DFT results

According to PBE, GeMnP2 chalcopyrite has a local spin moment on Mn of 3.43 Bohr magnetons.
At the r2SCAN+U with independent particles and HSE06's gap, where absorption reaches 1 per μm level, ferberite (FeWO4) (P2/c) (on the r2SCAN+U structure) shows a computed optical band gap energy of 2.45 eV.
According to RPBE, cubic FLi (Fm-3m) has a bulk modulus B of 58 GPa. Measurements on it find a bulk modulus of 67.1 GPa (rocksalt, 293 K).
At the HSE06 level, livingstonite (HgS8Sb4) shows an a of 22.173 Å, a length of lattice vector b of 4.130 Å, a c lattice constant of 30.434 Å and a lattice angle β of 103.51 °.
At the vdW-DF3-opt2 level, anglesite (O4PbS) (Pnma) shows a cell volume per atom of 13 Å3/atom.
According to revTPSS, orthorhombic BiErO9W2 (Pnma) has a cell volume per atom of 14 Å3/atom. As measured, it has a volume of 13.79 Å³/atom (293 K, diffraction).
At the revPBE level, monoclinic O13V6 (C2/m) shows a heat of formation of -2.2 eV/atom. In experiments on O13V6 (C2/m), the formation enthalpy is -1062 kcal/mol (298 K).
At the r2SCANh level, orthorhombic Ba2GdInSe5 (Cmc21) shows a local spin moment on Gd of 7.01 Bohr magnetons.
At the PBE level, δ-AlHO2 (Pmn21) shows a bulk modulus B of 151 GPa. As measured, it has a bulk modulus of 162.9 GPa (single crystal, Brillouin scattering).
At the RPBE level, rock-salt EuS shows a longitudinal elastic wave velocity of 3.98 km/s, a S-wave velocity V_S of 2.46 km/s and a θ_D of 269 K. Experimentally, it has a Debye temperature of 205 K (NaCl type, diffraction, from X-ray Debye-Waller factors).
At the BEEF-vdW level, monoclinic Bi4Pb7Se13 (C2/m) shows an a of 14.448 Å, a length of lattice vector b of 4.324 Å, a c lattice constant of 24.262 Å and a lattice angle β of 96.81 °. Experiment gives Bi4Pb7Se13 (C2/m) a = 13.991, b = 4.262, c = 23.432 Å (300 K, on the paper's own axes).
At the r2SCAN-L level, tetragonal AuI (P42/ncm) shows a cell volume per atom of 35 Å3/atom. As measured, it has a volume of 32.48 Å³/atom (diffraction).
According to MACE-MPA-0 (a learned potential that was trained on PBE), at its own relaxed structure and not DFT's, rock-salt LaN (Fm-3m) has a heat of formation of -1.3 eV/atom. Experiment gives it a formation enthalpy of -72 kcal/mol (298 K).
According to r2SCAN+rVV10, full-Heusler GeLiPd2 has a cell volume per atom of 14 Å3/atom.
At the optB86b-vdW level, cubic NiSbTi (F-43m) shows a local spin moment on Ti of 0.00 Bohr magnetons.
According to revPBE+D3, trigonal Cs2F6Hf (P-3m1) (remark: the highest of several in any direction) has a LO(Γ) frequency of 501 1/cm.
According to vdW-DF2, witherite (BaCO3) has an a of 6.562 Å, a length of lattice vector b of 5.432 Å and a c lattice constant of 9.077 Å. In the lab, it shows a = 6.428, b = 5.316, c = 8.892 Å (diffraction, on the paper's own axes).
According to PBE+D3, monoclinic GeIn2Na2S6 (Cc) has an a of 12.211 Å, a length of lattice vector b of 7.695 Å, a c lattice constant of 12.277 Å and a lattice angle β of 109.35 °. In the lab, GeIn2Na2S6 (Cc) shows a = 12.165, b = 7.821, c = 12.236 Å (single crystal, 293 K, single-crystal X-ray diffraction, on the paper's own axes).
According to rVV10, cubic RhSb3 (Im-3) has an isotropic shear modulus of 48.1 GPa, a tensile modulus (isotropic) of 121 GPa, a ν_iso of 0.254, a second-order elastic constant C11 of 160 GPa, a second-order elastic constant C12 of 43.1 GPa and a second-order elastic constant C13 of 43.1 GPa.
At the r2SCAN level, β-BiKSe2 shows a cell volume per atom of 30 Å3/atom. In experiments on it, the volume is 30.22 Å³/atom (298 K, diffraction).
According to PBE+D3, kesterite Cu2GeS4Zn (I-4) has an a of 5.288 Å and a c lattice constant of 10.509 Å. Measurements on Cu2GeS4Zn (I-4) find a = 5.342, c = 10.51 Å (X-ray diffraction).
According to r2SCAN+rVV10, orthorhombic AuCdCsS2 (Cmme) has a cohesive energy E_coh of 3.29 eV/atom.
According to r2SCANh, CrF3 (R-3c) has a heat of formation of -3.2 eV/atom. When it is measured, the formation enthalpy is -265.2 kcal/mol (298 K).
At the BLYP level, hexagonal AgGeYb (P-62m) shows a heat of formation of -0.4 eV/atom.
According to revPBE+D3, tetragonal AlRe2 (I4/mmm) has a heat of formation of -0.3 eV/atom.
At the rev-vdW-DF2 level, orthorhombic O7Re2 (P212121) shows a heat of formation of -1.6 eV/atom. Experimentally, it has a formation enthalpy of -1.4281 eV/atom (298 K).
At the LDA level, tetragonal AuCl3Cs perovskite shows a heat of formation of -1.3 eV/atom.
At the r2SCAN0 level, hexagonal CCr2Ga (P63/mmc) shows a cell volume per atom of 13 Å3/atom.
According to PBE0, rhombohedral Bi2MnTe4 (R-3m) has a bulk modulus B of 17 GPa.
According to BLYP, hcp Ho (P63/mmc) (remark: 4f moments left out) has a local spin moment on Ho of 0.00 Bohr magnetons. In experiments on Ho (P63/mmc), the ordered moment is 10 μB (hcp, for Ho, approximate).
At the revPBE+D3 level, Sr2Co2O5 (Ima2) shows a cell volume per atom of 13 Å3/atom. When it is measured, the volume is 13.36 Å³/atom (diffraction).
At the vdW-DF3-opt2 level, orthorhombic Ag2CrO4 shows a heat of formation of -1.2 eV/atom. In experiments on it, the formation enthalpy is -731.74 kJ/mol (298 K).